First-principles data

Formula & Symmetry & Case & measured & Theory & Remark & Result \\
\hline
MgCdHg$_3$O$_5$ & P1, triclinic & - & - & r2SCAN+rVV10 & doubtful: the cell and its end members may not have kept one structure & ΔE$_{mix}$ vs. I$\bar{4}$ MgCd$_4$O$_5$ and I$\bar{4}$ MgHg$_4$O$_5$ -16.18 meV per atom \\
AgAuTe$_2$ & P3m1, trigonal & - & - & OFR2 & - & density of states within about 0.2 eV of the Fermi energy 0.705 states/eV per atom; mean Fermi speed 5.437 10⁵ m/s \\
Zn$_2$GeO$_4$ & Cmmm, orthorhombic & - & - & PBEsol & - & ΔH$_f$ -1.56 eV atom⁻¹ \\
La$_2$Ir$_2$Ni & Immm, orthorhombic & - & - & HSE06 & without LO-TO splitting & highest optical phonon frequency at Γ 243 cm⁻¹ \\
Mo$_4$InB$_2$P & P$\bar{6}$m2, hexagonal & - & - & r2SCAN & - & crystal density 8.210 g/cm^3; average distance from each atom to its closest neighbor 2.309 Å; length of lattice vector a 3.189 Å; cell length c 12.66 Å; d$_{avg}$ (Mo site to first-shell neighbours) 2.279 Å \\
MoBr$_6$ & P$\bar{3}$1m, trigonal & - & - & rVV10 & without LO-TO splitting & highest optical phonon frequency at Γ 218 cm⁻¹ \\
InGaAl2Sb3As & Cm & - & - & PBEsol & - & V/N 28.7 Å3/atom \\
Sc$_2$SbTe & R3m, rhombohedral & - & - & r2SCAN & - & resistivity ρ at 300 K 56.8 micro-ohm cm \\
Hf$_3$Ge$_3$N$_8$ & R$\bar{3}$m, rhombohedral & - & - & HSE06 & - & calculated electronic band gap 0.62 eV \\
MgNi2Al & P4/mmm & - & - & r2SCAN & without LO-TO splitting & highest optical phonon frequency at Γ 332 cm⁻¹ \\
Ca2LaSe3 & Immm & - & - & LDA & - & density of states within about 0.2 eV of the Fermi energy 0.363 states/eV per atom \\
ScRhIr2 & P4/mmm & - & - & HSE06 & - & C$_{13}$ 199.3 GPa; C$_{33}$ 348.9 GPa; C$_{44}$ 172.5 GPa; Poisson's ratio (Voigt–Reuss–Hill average) 0.280; aggregate compressional wave velocity V$_P$ 5.321 km/s; transverse wave speed c$_T$ in a polycrystalline solid 2.942 km/s \\
BaS$_3$ & P$\bar{4}$2$_1$m, tetragonal & +0.5% (001) biaxial strain & BaS3 (P-421m): optical gap = 2.6 eV (give or take 0.1, at room temperature, from a Tauc plot of transmittance, on a polycrystalline film) & PBEsol & - & calculated minimum direct energy gap 1.325 eV \\
LaPtGe$_2$Si & I4mm, tetragonal & - & - & r2SCAN+rVV10 & - & out-of-plane (c-axis) ρλ product 40.10 10⁻¹⁶ Ω m² \\
TaVSi4 & Cm & on the lattice of TaNbSi4 & - & rMS-RPBEl & - & density of states within about 0.2 eV of the Fermi energy 0.609 states/eV per atom \\
GdGaO$_3$ & R3c, rhombohedral & - & - & r2SCANh & - & net magnetic moment μ 1.40 μ_B/atom \\
ScAg$_5$ & P4/mmm, tetragonal & - & - & LDA & - & ΔH$_f$ -0.12 eV atom⁻¹ \\
L12 ZrAl$_3$ & - & - & - & PET-OMat-S (machine-learned potential) & - & wavenumber of the lowest-lying optical phonon at the Brillouin zone centre (negative if imaginary) 204.3 cm⁻¹ \\
B$_5$N$_4$P & I$\bar{4}$m2, tetragonal & - & - & r2SCAN & - & length of lattice vector a 2.689 Å; cell length c 19.11 Å; crystal density 3.389 g/cm^3; average distance from each atom to its closest neighbor 1.630 Å \\
RbMgSbI$_6$ & P312, trigonal & - & - & RS-DDH & - & calculated electronic band gap 3.80 eV \\
Sr$_2$Ca$_4$TeSe$_5$ & C2, monoclinic & - & - & AM05 & - & hole eff. mass (directional harmonic avg.) 0.395 m_e \\
CsKSbH & P3m1, trigonal & - & - & MACE-MPA-0 (machine-learned potential) & - & wavenumber of the lowest-lying optical phonon at the Brillouin zone centre (negative if imaginary) 46.43 cm⁻¹ \\
K$_3$OI & Pm$\bar{3}$m, cubic & - & volume = 29.49 Å³/atom (diffraction) & HSE06 & - & V/N 30.3 Å3/atom \\
NiAs-type BaO & - & uniaxial [1$\bar{1}$00] strain of +2.4%, laterally clamped & unstrained BaO (NaCl type, Fm-3m): smallest direct gap = 3.98 eV (single crystal, 2 K, direct gap at X point) & B3LYP & - & calculated minimum direct energy gap 4.243 eV; strain energy E$_s$ 3.946 meV per atom; σ (uniaxial, tension positive) 2.423 GPa \\